PET-OMat-S (machine-learned potential) run on GaAlO3 (R-3) finished: V/N = 9.4 Å³/atom
PBEsol+SOC run on Mo2InGaO6 (Pm) finished: density of states N(E) averaged over approximately E_F ± 0.2 eV = 0.341 states/eV per atom, highest spin magnetic moment among all atomic sites = 1.839 μB, maximum on-site orbital magnetic moment (absolute value) = 0.094 μB
r2SCAN+SOC run on C₂Ge₇Si₅ (R3m) finished: ΔH_f = 0.36 eV atom⁻¹
r2SCAN run on CrTi₅ (P1̄) finished: mass density = 4.993 g/cm^3, average nearest-neighbor distance = 2.536 Å, lattice constant a = 2.867 Å, lattice constant b = 5.356 Å, c-axis lattice parameter = 6.770 Å, average distance from the Cr site to its 8 nearest neighbors = 2.646 Å
HSE06+D3 run on Tl2H2TeSe (P-1) finished: mass density = 5.984 g/cm^3, average nearest-neighbor distance = 2.090 Å, lattice constant a = 4.304 Å, lattice constant b = 7.417 Å, c-axis lattice parameter = 11.49 Å, mean separation ⟨d⟩ between selenium and its 9 closest neighbors = 3.376 Å
PBEsol run on AsBi₂SbTi₄ (P2/m) finished: V/N = 20.8 Å³/atom
PET-MAD-S 1.6 (machine-learned potential) run on HfMo₃V₂ (Cmmm) finished: VRH shear modulus G = 56.86 GPa, Young's modulus E in the Hill approximation = 152.9 GPa, ν (Hill average) = 0.345, longitudinal acoustic velocity (polycrystalline average) = 4.908 km s⁻¹, isotropic aggregate V_S = 2.389 km s⁻¹, Debye temperature derived from elastic moduli = 318.6 K
PBEsol run on Mo4CuPt3 (Amm2) finished: density of states N(E) averaged over approximately E_F ± 0.2 eV = 0.658 states/eV per atom, VRH shear modulus G = 127.1 GPa, Young's modulus E in the Hill approximation = 331.9 GPa, ν (Hill average) = 0.305, longitudinal acoustic velocity (polycrystalline average) = 5.548 km s⁻¹, isotropic aggregate V_S = 2.938 km s⁻¹
PBEsol run on Hf₂N₃Na (P3̄m1) finished: lowest ω_opt(Γ) (< 0 if imaginary) = 71.73 cm-1
vdW-DF-cx run on SeSiZr₃ (Cmcm), +1.6% biaxial strain parallel to (001) finished: density of states N(E) averaged over approximately E_F ± 0.2 eV = 0.670 states/eV per atom
PBEsol run on GeHf₂ (I4/mcm), +1.5% axial strain in the [100] direction finished: electron-phonon resistivity at 300 K = 23.2 uOhm cm; vs measured: unstrained GeHf2 (I4/mcm): resistivity 40 μΩ cm (polycrystal, 293 K, four-probe)
PBEsol run on RbAg5 (P6/mmm) finished: c-axis resistivity–mean free path product = 13.65 10⁻¹⁶ Ω m², ν (Hill average) = 0.309, longitudinal acoustic velocity (polycrystalline average) = 3.528 km s⁻¹, isotropic aggregate V_S = 1.854 km s⁻¹, Debye temperature derived from elastic moduli = 221.6 K
DD-RSH-CAM+SOC run on Ba2BeN2 (I4/mmm), +0.75% uniaxial strain along [100] finished: computed electronic band gap = 2.03 eV
PBEsol run on AuBa₂CuO₄ (P4/mmm), -3% biaxial strain parallel to (100) finished: V/N = 15.8 Å³/atom
HISS run on In3AlSb4 (Amm2) finished: computed electronic band gap = 1.16 eV
r2SCAN run on Cd₂Mg₂SeTe₃ (P3m1) finished: V/N = 32.7 Å³/atom
r2SCAN run on stannite Cu₂SiTe₄Zn (I4̄2m) finished: lattice constant a = 5.978 Å, c-axis lattice parameter = 11.90 Å, mass density = 5.708 g/cm^3, average nearest-neighbor distance = 2.570 Å; vs measured: a = 5.961, c = 11.789 Å (tetragonal), density 5.77 g/cm³ (stannite, 300 K, X-ray)
r2SCAN+SOC run on Mo₂N₃Ti₂ (I4/mmm) finished: density of states N(E) averaged over approximately E_F ± 0.2 eV = 0.373 states/eV per atom
B3LYP run on In5NP4 (Imm2) finished: computed electronic band gap = 0.66 eV
r2SCAN+D3(BJ) run on chalcopyrite AgAlS₂ (I4̄2d), under 0.5 GPa pressure (remark: without LO-TO splitting) finished: top zone-centre optical mode = 456 cm-1
HSE06 run on I₄SeTl₂ (I4/mmm) finished: computed electronic band gap = 1.91 eV
HISS run on HfAu5Al4 (P4/mmm), on the lattice of HfIr5Al4 finished: density of states N(E) averaged over approximately E_F ± 0.2 eV = 0.316 states/eV per atom
Tersoff (force field) run on Ge₉Si (I4̄m2), +1.6% axial strain in the [110] direction finished: strain energy E_s = 2.046 meV/atom, uniaxial stress (+ tensile, − compressive) = 1.843 GPa
AM05 run on MgS (R3m) finished: V/N = 22.7 Å³/atom; vs measured: MgS (Fm-3m): volume 17.61 Å³/atom (diffraction)